Simulation summary

2H-copper(I) aluminate by optB88-vdW -> mean atomic volume 10.2 Å^3/atom [observed: volume 9.99 Å³/atom (diffraction)]
beta-tetraphosphorus pentasulfide, shear strain of +3.6% between the [100] and [010] directions by SevenNet-l3i5+D3(BJ) (machine-learned potential) (remark: doubtful: it relaxed to a cell whose proportions differ from the given one's by over 8%) -> strain-induced change in total energy 0.745 meV per atom, tangential stress 0.301 GPa
BiCoCuSn in P3m1, trigonal by DFT-PBEsol (remark: without LO-TO splitting) -> top zone-centre optical mode 227 cm-1
InAl2P2N in P3m1 by DFT-PBE -> E_f -0.28 eV/atom
BaSnHf2O6 in P4/mmm by DFT (r2SCAN) (remark: doubtful) -> mh* (harmonic average over directions) 0.863 m₀
lead zirconate titanate 50/50 in Pmm2, orthorhombic, biaxially strained by +1% in the (001) plane by DFT (r2SCAN) -> unit-cell parameter a 4.072 Å, lattice parameter b 8.059 Å, length of lattice vector c 4.232 Å, ρ_calc 7.765 g/cm³, mean nearest-neighbor separation 2.046 Å, minimum first-shell coordination distance d_min of O 1.765 Å
AsHLi₄ in I4₁/a, tetragonal, uniaxial [001] strain of -1.5% by PW91 -> electron effective mass m* 0.32 m₀
SiO2 in P6222 by Tersoff (force field) -> mean atomic volume 14.3 Å^3/atom [observed: volume 13.23 Å³/atom (diffraction)]
MgSeTeZn in Pmm2, orthorhombic, biaxially strained by +0.5% in the (001) plane by DFT-PBEsol -> lowest Γ-point phonon frequency excluding acoustic modes (imaginary reported as negative) 54.89 cm-1
Cr₅Fe₇Y in Imm2, orthorhombic by DFT-PBE -> mean atomic volume 12.5 Å^3/atom
HgSe₂Zn in R3̄m, rhombohedral by PET-MAD-S 1.6 (machine-learned potential) -> lowest Γ-point phonon frequency excluding acoustic modes (imaginary reported as negative) -74.49 cm-1
Ca₃SeSi in P3m1, trigonal by DFT-PBEsol -> mean atomic volume 27.8 Å^3/atom
CsKWF6 in F-43m by CHGNet 0.3.0 (machine-learned potential) -> mean atomic volume 20.8 Å^3/atom
copper dioxide in Cmcm, orthorhombic by DFT-PBE -> unit-cell parameter a 3.008 Å, lattice parameter b 10.19 Å, length of lattice vector c 3.782 Å, ρ_calc 5.476 g/cm³, mean nearest-neighbor separation 1.970 Å, shortest distance between copper and a neighbouring atom 1.963 Å
ZnAl2GeO6 in P-6m2, at 1.5 GPa by DFT (LDA) -> mean atomic volume 9.9 Å^3/atom
GeO₄Si in Imm2, orthorhombic, under an applied pressure of 7.5 GPa by DFT (r2SCAN) -> unit-cell parameter a 5.369 Å, lattice parameter b 7.707 Å, length of lattice vector c 9.021 Å, ρ_calc 2.931 g/cm³, mean nearest-neighbor separation 1.619 Å, minimum first-shell coordination distance d_min of Ge 1.701 Å